Simulation summary

[r²SCAN] KBiHf₂O₆ (Fm3̄m, no. 225): calculated smallest direct gap = 1.366 eV
[DFT-LDA] anatase-type zirconium oxide, (110) biaxial strain, ε = -2%: volume per atom = 13.7 Å3/atom [experiment: unstrained ZrO2 (P21/c): volume = 11.72 Å³/atom (diffraction)]
[GGA-PBE] GaAl₃PAs₃ (R3m, no. 160): directional harmonic mean hole mass ⟨1/m_h*⟩⁻¹ = 0.200 m₀
[PW91] MgLa₂BiO₆ (R3̄, no. 148), at 8 gigapascals: mean density of states in a window of roughly ±0.2 eV centred on E_F = 0.437 states/eV per atom
[HSE] BaZrO2Se (P4/mmm): calculated smallest direct gap = 3.043 eV
[GGA-PBEsol] In4CN3 (Pm-3m), on the lattice of Hf4CN3: mean density of states in a window of roughly ±0.2 eV centred on E_F = 0.279 states/eV per atom, Voigt–Reuss–Hill shear modulus = 127.0 GPa, VRH Young's modulus = 329.2 GPa, c11 = 453.4 GPa, c12 = 175.4 GPa, c44 = 119.7 GPa
[GGA-PBE] cubic double perovskite strontium chromium rhenium oxide, (111) biaxial strain, ε = -3% (remark: doubtful): a-axis lattice constant = 7.785 Å, crystallographic density D_x = 7.188 g/cc, mean distance to the closest neighbouring atom = 2.090 Å, minimum distance from O to its nearest neighbors = 1.935 Å, largest O–ligand distance in the first coordination shell = 1.957 Å, strain along the (111) plane normal = 2.623 % [experiment: unstrained Sr2CrReO6 (Fm-3m): a = 7.815 Å (powder, X-ray diffraction)]
[GGA-PBE] GeSi₇ (R3, no. 146): a-axis lattice constant = 9.484 Å, unit-cell parameter c = 5.796 Å, crystallographic density D_x = 2.971 g/cc, mean distance to the closest neighbouring atom = 2.355 Å